ilmenite-type zinc metastannate, +2.4% uniaxial strain along [0001] | rigid-ion Morse (force field) (remark: without LO-TO splitting) | top zone-centre optical mode 741 1/cm
W2Mo (#67), on the lattice of TaW2 | rMS-RPBEl | calculated bandgap energy 0.00 eV
Ir7PdSi4 (#121) | PET-OMat-S (machine-learned potential) | enthalpy of formation -0.51 eV atom⁻¹
Ge3C (#115) | GGA-PBEsol | volume per atom 16.8 Å³ per atom
GaNi2Mg (#123) | PET-OMat-S (machine-learned potential) | wavenumber of the lowest-lying optical phonon at the Brillouin zone centre (negative if imaginary) 148.2 1/cm
BiZn3Sr3As2H3 (#146), at 5 GPa | PET-OMat-S (machine-learned potential) (remark: without LO-TO splitting) | top zone-centre optical mode 1239 1/cm
Al3LiY3Ge2 (#189) | PET-MAD-S 1.6 (machine-learned potential) | enthalpy of formation -0.67 eV atom⁻¹
MnGa2S4 (I-4) | AM05 | highest spin magnetic moment among all atomic sites 4.094 μB
TiZr2VN4 (#65) | AM05+SOC | DOS within ~0.2 eV of EF 0.469 states/eV per atom | highest spin magnetic moment among all atomic sites 1.243 μB | largest orbital moment magnitude on any atom 0.022 μB
RbNaTa2O6 (Fm-3m) | GGA-PBEsol | volume per atom 12.7 Å³ per atom
Cu2Ni (#164), +0.75% uniaxial strain along [11-20] | WC | calculated bandgap energy 0.00 eV
CuSrP (#187) | r²SCAN | volume per atom 20.8 Å³ per atom
FrRbAg2Te2 (P-3m1), at 1.5 GPa | r²SCAN | wavenumber of the lowest-lying optical phonon at the Brillouin zone centre (negative if imaginary) 40.86 1/cm
NiCu4 (I4/m), on the lattice of TiCu4 | r²SCAN | wavenumber of the lowest-lying optical phonon at the Brillouin zone centre (negative if imaginary) 135.2 1/cm
K2Li2HfTe4 (C222) | r2SCAN+D3(BJ)-ATM | volume per atom 33.6 Å³ per atom
PtSn2Zr2S10 (#164) | rVV10 | enthalpy of formation -0.97 eV atom⁻¹
ZnGeS2 (#160) | rev-vdW-DF2 | volume per atom 21.0 Å³ per atom
CoZrMg (#63) | r²SCAN | volume per atom 18.4 Å³ per atom
AgCu4Au (#216) | DFT-LDA | enthalpy of formation 0.03 eV atom⁻¹
Cd7S3SeTe3 (#160) | PET-OMat-S (machine-learned potential) | enthalpy of formation -0.53 eV atom⁻¹
BaSeBr (#71) | r²SCAN | conduction-band effective mass 0.55 m0
diplatinum silicide (#225) | PET-OMAD-S (machine-learned potential) | volume per atom 15.2 Å³ per atom; vs lab value: Pt2Si (I4/mmm): volume 15.49 Å³/atom (diffraction)
AgGaSe2 (Amm2) | HSE | calculated bandgap energy 0.00 eV; vs lab value: AgGaSe2 (chalcopyrite, I-42d): band gap 1.8 eV (298 K)
Mo3SSe4Te (Cm), -2.4% biaxial strain in the (100) plane | HSE06+D3(BJ) | calculated lowest direct bandgap 1.855 eV
Zn3MgCsSb3 (#25) | GGA-PBEsol (remark: without LO-TO splitting) | top zone-centre optical mode 258 1/cm
Sc2GaP (Cmcm) | PET-OMat-S (machine-learned potential) | compression modulus 83 GPa
r-BN (R3m) | HSE | calculated bandgap energy 5.38 eV; vs lab value: optical gap 5.95 eV (3-layer polytype, 8 K, micro-photoluminescence)
NbMn4In (F-43m) | DFT-LDA | DOS within ~0.2 eV of EF 1.335 states/eV per atom | spin polarization around the Fermi energy 25.08 % | highest spin magnetic moment among all atomic sites 0.558 μB
CuPdSrGe2 (#119) | r²SCAN | calculated density 6.965 g cm⁻³ | average nearest-neighbour interatomic distance 2.670 Å | lattice parameter a 4.344 Å | cell length c 10.18 Å | mean Pd-site bond distance (CN = 4) 2.503 Å
D022 NbPd3 (I4/mmm) | WC | wavenumber of the lowest-lying optical phonon at the Brillouin zone centre (negative if imaginary) 152.0 1/cm
TlAu3Sc4 (#166), at 3 GPa | MACE-MPA-0 (machine-learned potential) | volume per atom 20.1 Å³ per atom
CsAuSe (Cmcm) | GGA-PBEsol | conduction-band effective mass 0.35 m0